Simulation summary

Zr<sub>2</sub>BC (space group R-3m) was studied in PET-OMat-S (machine-learned potential), where its single-crystal elastic constant C44 equals 131.0 GPa, its Voigt-Reuss-Hill Poisson ratio ν<sub>VRH</sub> equals 0.269, its isotropic aggregate V<sub>P</sub> equals 7.115 km/s, its S-wave velocity of the polycrystalline material equals 3.998 km/s and its Debye temperature Θ<sub>D</sub> from the average sound velocity equals 551.7 K.
Measurements on AuLiI4 (P21/c) find a volume of 33.09 Å³/atom (diffraction). AuLiI<sub>4</sub> (space group P2<sub>1</sub>/c) was studied in PBE+D3(BJ), where its mean atomic volume equals 31.9 Å³ per atom.
Within SCAN, substitutional Ga on the Sn site (next to 6 S) in ordered SnS<sub>1.5</sub>Se<sub>0.5</sub> (space group P3m1) (+1% biaxial strain in the (0001) plane, 1/8 doping) (remark: doubtful: it includes the strain energy of another functional's geometry) is found to have a substitutional energy of 1.04 eV.
Within DFT-LDA, AlInGa2O6 (space group R3) is found to have a polycrystalline shear modulus in the Voigt-Reuss-Hill approximation of 99.23 GPa, a modulus of elasticity (Hill average) of 257.1 GPa, an ω<sub>max</sub>(Γ) of the simulation cell of 686.1 cm⁻¹, a mixing enthalpy with respect to R-3 InGaO<sub>3</sub> and R-3 AlGaO<sub>3</sub> of 23.32 meV/atom, a Voigt-Reuss-Hill Poisson ratio ν<sub>VRH</sub> of 0.296 and an isotropic aggregate V<sub>P</sub> of 7.345 km/s.
Within DFT-LDA, a (010)-oriented surface of NbTiSi<sub>4</sub> (space group Amm2) (7.0 Å thick film) is found to have an E<sub>vac</sub> − E<sub>F</sub> of 4.79 eV.
Substitutional S on the Se site (3-fold site) in a sheet of Bi<sub>3</sub>Se<sub>4</sub> (1 in every 16 substituted) was studied in DFT-LDA, where its lattice parameter a equals 4.227 Å, its z<sub>max</sub> − z<sub>min</sub> of the atomic positions equals 9.933 Å, its mean dopant-site bond length (CN = 3) equals 2.700 Å and its change in the in-plane area per atom equals -0.372 %.
GaAl<sub>2</sub>Sc<sub>3</sub>N<sub>6</sub> (space group C2/m) was studied in GGA-PBEsol, where its enthalpy of formation equals -1.37 eV per atom.
Within vdW-DF-cx, the (010) surface of VNbS4 (space group Cmmm) (8.3 Å film) (remark: doubtful: it includes the strain energy of another functional's geometry) is found to have a surface energy of 0.56 J m-2.
Within DFT-LDA, a neutral N-site vacancy (next to 1 Mo and 3 W) in ordered W<sub>0.5</sub>Mo<sub>0.5</sub>N (space group P3m1) (36-atom simulation cell) is found to have an average outward breathing displacement of the defect's nearest neighbours of -0.114 Å and a maximum host-atom displacement of 0.215 Å.
Within r2SCAN meta-GGA, a neutral Sn-site vacancy (site 1 of 2) in Sn<sub>4</sub>CuAg<sub>11</sub> (space group Fmm2) (32 atoms per supercell, pure elements as reference) (remark: doubtful) is found to have a ΔE<sub>f</sub> of 0.84 eV.
A (110) surface slab of GaAs (with a thickness of about 10 Å) was studied in HSE06@PBE, where its CBM depth below vacuum equals 3.88 eV.
PbSiGe<sub>2</sub> (space group R3m) was studied in PET-MAD-S 1.6 (machine-learned potential), where its polycrystalline shear modulus in the Voigt-Reuss-Hill approximation equals 27.98 GPa, its modulus of elasticity (Hill average) equals 71.78 GPa, its single-crystal elastic constant C11 equals 92.50 GPa, its single-crystal elastic constant C12 equals 35.65 GPa, its single-crystal elastic constant C13 equals 32.74 GPa and its single-crystal elastic constant C33 equals 108.7 GPa.